Simulation summary

| Crystal | Space group | System | lab value | Theory | Remark | Result |
|---|---|---|---|---|---|---|
| ScZrRuPt | #216 | under biaxial strain of +1% in the (001) plane | - | LDA (VWN) | - | calculated band gap 0.0 eV |
| CdZn2STe2 | I-4m2 | - | - | vdW-DF-C09 | - | hole mass (harmonic mean over directions) 0.201 m_e |
| LaSc3S4 | #221 | - | - | SevenNet-0 (machine-learned potential) | - | volume 20 Å³/atom |
| Ga2Al2As3Sb | #42 | - | - | LDA | - | calculated band gap 0.6 eV |
| MoNi4 | I4/m | +3% biaxial strain in the (001) plane, other dimensions held | unstrained MoNi4 (I4/m): band gap 0 eV (metallic, no gap) | LDA | - | calculated band gap 0.0 eV |
| K2Au2Se3S | #38 | - | - | r2SCAN | - | calculated band gap 1.1 eV |
| SrFeIrP2 | I-4m2 | - | - | PBEsol | - | lowest optical phonon at the zone centre (negative if imaginary) 99.84 cm⁻¹ |
| AgTl4AlSe8 | #111 | - | - | HSE06 | - | volume 30 Å³/atom |
| K3AlP2 | #72 | - | - | HSE06 | - | formation energy -0.6 eV/atom |
| TiNbN | P4/nmm | - | - | HSE06 | - | calculated band gap 0.0 eV |
| PtRhIn2 | #123 | - | - | PBEsol | - | density of states within about 0.2 eV of the Fermi level 0.391 states/eV per atom; shear modulus (Hill average) 51.55 GPa; Young's modulus (Hill average) 140.5 GPa; elastic constant C11 225.8 GPa; elastic constant C12 125.8 GPa; elastic constant C13 154.0 GPa |
| La2Co4SbAs3 | #38 | - | - | r²SCAN+rVV10 | - | calculated band gap 0.0 eV |
| Sc2RuNi | P4/mmm | at 20 GPa | - | vdW-DF3-opt2 | - | calculated band gap 0.0 eV |
| CuInSe2 | P-4m2 | - | CuInSe2 (I-42d): highest zone-centre phonon 212 cm⁻¹ (unpolarised far-infrared reflectivity) | r2SCAN | without LO-TO splitting | highest zone-center phonon frequency 208 cm-1 |
| TiMoPd | #129 | lattice fixed to that of VMoPd | - | vdW-DF3-opt2 | - | density of states within about 0.2 eV of the Fermi level 0.623 states/eV per atom |
| Cu3Sn | P63/mmc | +0.75% shear strain between [1-100] and [11-20] | - | r2SCAN | - | lowest optical phonon at the zone centre (negative if imaginary) 85.61 cm⁻¹ |
| ZnHfN2 | I-42d | - | - | PET-MAD-S 1.6 (machine-learned potential) | - | volume 13 Å³/atom |
| MgSn | #221 | - | - | r2SCAN | - | calculated band gap 0.0 eV |
| Hf2WSb | #123 | - | - | PBEsol | - | calculated band gap 0.0 eV |
| Ag3TaSe4 | #215 | - | - | PBEsol | - | hole mass (harmonic mean over directions) 0.600 m_e; shear modulus (Hill average) 12.00 GPa; Young's modulus (Hill average) 31.13 GPa; elastic constant C11 53.03 GPa; elastic constant C12 11.82 GPa |
| Ga4Sb3P | P-43m | - | - | PBEsol | - | volume 26 Å³/atom |
| Ca2SnO4 | #55 | under biaxial strain of +1.5% in the (001) plane | unstrained Ca2SnO4 (Pbam): band gap 5.05 eV | HSE06 | - | calculated smallest direct gap 4.531 eV; energy relative to the unstrained cell 4.803 meV/atom; mean in-plane stress, positive in tension 3.863 GPa |
| half-Heusler ZrRuSb | - | - | - | PET-MAD-S 1.6 (machine-learned potential) | - | highest zone-centre vibration of the computed cell 182.5 cm⁻¹ |
| Cd2Zn3S2Se3 | #44 | -2.25% strain applied along the [010] axis | - | LDA | - | energy relative to the unstrained cell 2.630 meV/atom; uniaxial stress, positive in tension -1.667 GPa |
| Li2BeZnSb2 | #115 | - | - | PET-OMat-S (machine-learned potential) | - | formation energy -0.3 eV/atom |
| Sc6Al2CO | Fm-3m | - | - | HSEsol | - | calculated band gap 0.0 eV |
| CrMo2Fe6Si3 | #71 | - | - | HSE06 | - | net magnetic moment 0.5 μB/atom |
| Sn2GeSi | #12 | - | - | MACE-MPA-0 (machine-learned potential) | - | shear modulus (Hill average) 21.28 GPa; Young's modulus (Hill average) 56.40 GPa; Poisson's ratio (Hill average) 0.325; Vickers hardness (empirical estimate) 3.213 GPa; longitudinal speed of sound in a polycrystal 4.030 km/s; transverse speed of sound in a polycrystal 2.051 km/s |
| Ti3Co2Ir3 | P-62m | -3.6% uniaxial strain along [0001] | - | r2SCAN | - | volume 13 Å³/atom |
| PbBi2S4 | R-3m | - | - | B3LYP | - | calculated smallest direct gap 1.833 eV |
| AgSiP | #160 | - | - | LDA | - | volume 20 Å³/atom |
| Pt3Au6ZnHg2 | #35 | - | - | BEEF-vdW | - | formation energy 0.0 eV/atom |